We ran DFT-HSE06 on As1 B1 Ba3 O3 in P63/mmc, No. 194 and found that its calculated lowest direct bandgap is 2.47 eV. When Cu1 In1 S4 Sn1 in Imma, No. 74 is calculated with DFT-HSE06, the calculated lowest direct bandgap is 1.53 eV. In experiments on Cu1 In1 S4 Sn1 (I-4), the band gap is 1.4 eV (nanostructure, UV-vis absorption). We ran DFT-HSE06 on 3C-silicon carbide and found that its calculated lowest direct bandgap is 5.72 eV. When it is measured, the smallest direct gap is 6.0 eV (3C, 298 K). We ran DFT-HSE06 on Ga2 Sn1 Te1 in I-42d, No. 122 and found that its calculated lowest direct bandgap is 0.57 eV, its calculated energy gap including spin-orbit interaction is 0.37 eV, its density is 5.327 g/cm3 and its decomposition energy (negative if stable) is 33 meV/atom. When K2NiF4-type barium orthostannate is calculated with DFT-HSE06, the calculated lowest direct bandgap is 4.82 eV. We ran DFT-HSE06 on Ba1 Ca2 Cl6 in P-31m, No. 162 and found that its calculated lowest direct bandgap is 7.01 eV and its calculated energy gap including spin-orbit interaction is 6.99 eV. When Rb3Ir2H9 in P63/mmc is calculated with DFT-HSE06, the calculated lowest direct bandgap is 3.57 eV. When Ag1 Ga1 Mg2 Te4 in I-42m, No. 121 is calculated with DFT-HSE06, the calculated lowest direct bandgap is 2.18 eV. We ran DFT-HSE06 on silver arsenate (Ag3AsO4) in P-3m1, No. 164 and found that its calculated lowest direct bandgap is 1.75 eV and its calculated energy gap including spin-orbit interaction is 1.25 eV. In the lab, Ag3AsO4 (P-43n) shows a band gap of 1.55 eV (powder, diffuse reflectance). We ran DFT-HSE06 on In3 S6 Sc1 in R3, No. 146 and found that its calculated lowest direct bandgap is 2.43 eV. We ran DFT-HSE06 on Ca2 O1 Sb2 Sr2 in I4/mmm, No. 139 and found that its calculated lowest direct bandgap is 1.54 eV. We ran DFT-HSE06 on Al1 Ga1 N2 in P3m1, No. 156 and found that its calculated lowest direct bandgap is 4.21 eV and its calculated energy gap including spin-orbit interaction is 4.20 eV.